First-principles data

Crystal & Space group & Case & Theory & Remark & top zone-centre optical mode [cm-1] & measured \\
\hline
cubic AgAl & Pm-3m & - & EAM (force field) & without LO-TO splitting & 200 & - \\
monoclinic Ga$_4$P$_3$F$_3$ & C2 & - & PET-MAD-S 1.6 (machine-learned potential) & without LO-TO splitting & 454 & - \\
MoSSe & - & sheet, +3.6% uniaxial strain along a shortest lattice vector, other dimensions held & GFN1-xTB (tight binding) & without LO-TO splitting & 368 & - \\
RuFe & Pm-3m & - & r2SCAN meta-GGA & doubtful; without LO-TO splitting & 240 & - \\
LiCaAgAl & F-43m & at 10 GPa & DFT (PBEsol) & without LO-TO splitting & 365 & - \\
monoclinic Al$_2$GaScN$_4$ & Pm & -0.8% biaxial strain in the (001) plane & DFT (PBE) & without LO-TO splitting & 707 & - \\
tetragonal cupric oxide & P4$_2$/mmc & - & DFT-LDA & without LO-TO splitting & 566 & CuO (monoclinic (tenorite), C2/c): highest zone-centre phonon 625 cm⁻¹ (powder, 300 K, Raman spectroscopy) \\
monoclinic SnCu$_2$Ag & Pm & - & PET-MAD-S 1.6 (machine-learned potential) & without LO-TO splitting & 196 & - \\